Computed values

When tetragonal Ag5F4I in #87 is calculated with M08-SO, the calculated band gap is 4.22 eV.
When tetragonal Ir5Cu in #123 is calculated with optPBE-vdW, the volume is 14.4 Å³ per atom.
We ran SCAN on hcp vanadium (remark: doubtful: it includes the strain energy of another functional's geometry) and found that its energy relative to the bcc structure is 260.3 meV/atom.
When cubic Cs2AgSbF6 in #225 is calculated with LAK, the median energy of the optical transitions is 9.684 eV.
We ran PBEsol on cubic ordered Zr0.5Ti0.5Co in #225 (-1.6% biaxial strain in the (111) plane) and found that its net magnetic moment is 0.18 μB per atom.
When tetragonal Pb2SnMg2Se5 in #107 is calculated with r²SCAN, the formation energy is -0.86 eV per atom.
We ran HSE06 on monoclinic ordered Ag2Sn0.5Si0.5S3 in #8 (+1.5% shear strain between [100] and [010]) and found that its mean distance to the nearest neighbour is 2.328 Å and its shortest distance from S to its first shell of neighbours is 2.087 Å.
We ran LDA on tetragonal CaCoC in #129 (remark: doubtful: it includes the strain energy of another functional's geometry) and found that its formation energy is -0.22 eV per atom.
We ran MACE-MPA-0 (machine-learned potential) on AlBiS in Cmc21 (-3% biaxial strain in the (001) plane, other dimensions held) and found that its energy relative to the unstrained cell is 15.63 meV/atom and its mean in-plane stress, positive in tension is -3.295 GPa.
We ran OFR2 on tetragonal Zr3W2 in #139 (+1.6% uniaxial strain along [001]) and found that its volume is 19.5 Å³ per atom.
When 2H-barium nickelate is calculated with MACE-MPA-0 (machine-learned potential), the volume is 13.7 Å³ per atom. In the lab, BaNiO3 (P63/mmc) shows a volume of 13.20 Å³/atom (diffraction).
When rhombohedral IrZn2Cu4 in #160 is calculated with PBEsol, the volume is 12.6 Å³ per atom.
We ran PBEsol on Nb3W3Ga2 in R32 (+0.5% biaxial strain in the (11-20) plane) and found that its volume is 16.0 Å³ per atom.
We ran HSE06 on LuSbO4 in P21/c (on the lattice of LuBiO4) and found that its calculated smallest direct gap is 3.675 eV.
When monoclinic BaPdSe2O6 in #15 is calculated with r²SCAN, the hole mass (harmonic mean over directions) is 1.926 m_e.
When cubic Zn6InO8 in #225 (on the lattice of Cu6InO8) is calculated with r²SCAN, the mean distance to the nearest neighbour is 1.933 Å and the mean distance from the Zn site to its 4 nearest neighbours is 1.912 Å.
When cubic Y2Mo2O7 in #227 (+2% biaxial strain in the (001) plane) is calculated with HSE06, the net magnetic moment is 0.36 μB per atom.
When tetragonal In3GaAs3Bi in #123 is calculated with LDA (remark: doubtful), the extinction coefficient at 589 nm is 5.689.
We ran HSE06 on Sc2FeGa4Sn2 in I4/mmm (+0.75% biaxial strain in the (001) plane) (remark: doubtful) and found that its density of states within about 0.2 eV of the Fermi level is 0.203 states/eV per atom.
We ran TM on triclinic Li2AgTaSeS3 in #1 (remark: doubtful: it includes the strain energy of another functional's geometry) and found that its energy relative to the Cm order with 100% unlike pairs is 209.5 meV/atom.
When monoclinic LiSc2OsO6 in #14 (+0.5% biaxial strain in the (001) plane) is calculated with HSE06, the net magnetic moment is 0.30 μB per atom.
When MgPb3Sn2Se6 in P3m1 is calculated with r²SCAN, the lattice constant a is 4.242 Å, the lattice constant c is 20.99 Å, the density is 6.892 g/cm³ and the mean distance to the nearest neighbour is 2.980 Å.
When orthorhombic MgGa2SiAs4 in #39 is calculated with evGW0@r2SCAN, the calculated band gap is 1.17 eV.
When rhombohedral HfPd4Al3 in #166 is calculated with LAK, the density of states within about 0.2 eV of the Fermi level is 0.450 states/eV per atom.
We ran r²SCAN on trigonal Nb5TiC3N3 in #156 and found that its density of states within about 0.4 eV of the Fermi level is 0.490 states/eV per atom, its spin polarisation near the Fermi level is 1.18 % and its largest spin moment on one atom is 0.411 μB.
When monoclinic silver tetrachloroaurate in #12 (+4.5% uniaxial strain along [001], other dimensions held) is calculated with r2SCAN+D3(BJ), the calculated band gap is 0.69 eV.
When orthorhombic MgBeSnPbP4 in #39 is calculated with HSE06 (remark: doubtful: it includes the strain energy of another functional's geometry), the energy relative to the I-4 order is 24.45 meV/atom.
We ran GFN1-xTB (tight binding) on rhombohedral NbMoS4 in #160 (+4.5% shear strain between [11-20] and [1-100]) and found that its density of states within about 0.2 eV of the Fermi level is 0.731 states/eV per atom.
When monoclinic Fe3Co2Ni7 in #5 is calculated with PBEsol, the calculated band gap is 0.00 eV.
When rhombohedral COSe in #160 (on the lattice of COS) is calculated with vdW-DF2, the calculated band gap is 3.44 eV.
When rhombohedral Y2FeCo3 in #166 is calculated with MS2, the formation energy is -0.18 eV per atom.
We ran PBEsol on tetragonal ordered In0.2Ga0.4Al0.4P in #119 and found that its mean electron effective mass is 0.29 electron masses.